Simulation summary

When CoCuPbRe [F-43m] is calculated with r2SCAN, the DOS within ~0.2 eV of EF is 0.408 states/eV per atom, the mean Fermi speed is 4.276 10⁵ m/s, the spin polarisation of the electronic states near the Fermi level is 68.50 % and the highest spin magnetic moment among all atomic sites is 1.536 μ_B.
When ordered Mg0.5Zn0.5WO4 [P2] is calculated with MACE-MPA-0 (machine-learned potential), the polycrystalline shear modulus in the Voigt-Reuss-Hill approximation is 60.26 GPa, the VRH-averaged elastic modulus E is 156.7 GPa, the ν (Hill average) is 0.300, the longitudinal sound velocity vl (polycrystalline) is 5.486 km/s, the transverse elastic wave velocity in the polycrystal is 2.932 km/s and the elastic Debye temperature θD is 431.3 K.
When Cu4NiPdSn2 [Pmm2] (-3% biaxial strain parallel to (001)) is calculated with PBE, the theoretical band gap is 0.0 eV.
Measurements on unstrained V2O5 (orthorhombic layered (Pmmn)) find an optical gap of 2.3 eV (single crystal, 300 K, transmission EELS). When V2O5 [P-1] (+1% biaxial strain in the (100) plane) is calculated with HSE06, the theoretical band gap is 3.1 eV.
We ran PBE+D3(BJ) on NbS4Sn [P2/m] and found that its volume is 21 Å³/atom.
When NbS8W3 [Pmm2] (+2.4% biaxial strain parallel to (010)) is calculated with r2SCAN+D3(BJ), the theoretical band gap is 0.0 eV.
We ran RPBE on ordered Pt2Ge0.5Si0.5 [P-6m2] and found that its DOS within ~0.2 eV of EF is 0.445 states/eV per atom.
When Mg5S7Zn2 [Immm] is calculated with PBEsol, the conduction-band effective mass is 0.48 mₑ.
We ran PBEsol on IrNb3Si4 [Pm] and found that its DOS within ~0.2 eV of EF is 0.542 states/eV per atom.
When ZrO2 (monoclinic, P21/c) at ambient pressure is measured, the smallest direct gap is 5.3 eV (electron energy loss spectroscopy). We ran HSE06@PBE on polar orthorhombic zirconium oxide (at 7.5 GPa) and found that its theoretical smallest valence-to-conduction band gap at the same k-point is 6.055 eV.
When AlB5N5P [P3m1] (at 6 GPa) is calculated with PBE+D3(BJ), the volumetric strain is -14.17 %.
We ran MACE-MPA-0 (machine-learned potential) on TiNbCo6 [P-6m2] and found that its lowest q = 0 optical phonon frequency ν_opt (minus sign if imaginary) is 100.8 cm⁻¹.